At the HSE06 hybrid DFT level, In3NPAs (P3m1) (under an applied pressure of 1 GPa) shows a density of states within about 0.2 eV of the Fermi level of 0.076 states/eV per atom.
At the PBEsol+DMFT level, Ni2GeO4 (Fd-3m) shows a largest lasting moment of a d shell in the paramagnet of 1.871 μB and a largest instantaneous moment of a d shell of 1.906 μB.
According to DFT (PBEsol), AuAl (P213) has a density of states within about 0.2 eV of the Fermi level of 0.191 states/eV per atom.
At the DFT (PBEsol) level, RbLiNa2SeS (Imm2) shows an energy of formation of -0.97 eV/atom.
At the r2SCAN meta-GGA level, RbKNaSb (F-43m) shows a hole mass (harmonic mean over directions) of 0.408 m_e.
At the MACE-MPA-0 (machine-learned potential) level, Ga3Al3N2As4 (P3m1) shows a volume of 19.4 Å³/atom.
At the DFT (PBEsol) level, AgCuCdGeSe2S2 (C2) shows a volume of 22.3 Å³/atom.
According to HSE06 hybrid DFT, GaAlBAs3 (P3m1) (biaxial ε_∥ = +1.5%, (0001) plane) has a calculated smallest direct gap of 0.896 eV.
At the HSE06 hybrid DFT level, HfTaNi4Si4 (Cmmm) (under an applied pressure of 20 GPa) shows a density of states within about 0.2 eV of the Fermi level of 0.323 states/eV per atom.
At the DFT (PBEsol) level, Cd2Zn3S3Se2 (Imm2) ((010) biaxial strain, ε_∥ = +3%, ε_⊥ = 0) (remark: doubtful) shows a mean electronic relative permittivity of 6.993 and a long-wavelength refractive index (mean over directions) of 2.644.
At the HSE06 hybrid DFT level, beta′-MoO3 (biaxial ε_∥ = +2%, (001) plane) shows a calculated smallest direct gap of 2.361 eV. Measurements on MoO3 (orthorhombic alpha-MoO3, Pnma) find a smallest direct gap of 3.2 eV (nanostructure, diffuse reflectance spectroscopy).
According to DFT (PBEsol), Al5P2Sb2As (P1) has an energy of formation of -0.34 eV/atom.
According to DFT (PBEsol), Al3InPAsSb2 (Cm) has a Vickers hardness (empirical estimate) of 4.755 GPa, a longitudinal speed of sound in a polycrystal of 4.893 km/s, a transverse speed of sound in a polycrystal of 2.708 km/s and an elastic Debye temperature of 301.8 K.
According to r2SCAN+D3(BJ)-ATM, layered LiNbO2 (uniaxially strained by -3% along [11-20], zero transverse strain) (remark: without LO-TO splitting) has a top optical phonon of 743 cm-1.
At the HSEsol level, MoW3 (Immm) (biaxial ε_∥ = -1%, (010) plane) shows a calculated band gap of 0.00 eV.
According to HSE06 hybrid DFT, RbAlPH (P63mc) (+3% biaxial strain in the (0001) plane, other dimensions held) has a mean distance to the nearest neighbour of 2.137 Å, a shortest distance from Al to its first shell of neighbours of 1.663 Å and a longest distance from Al to its first shell of neighbours of 1.663 Å.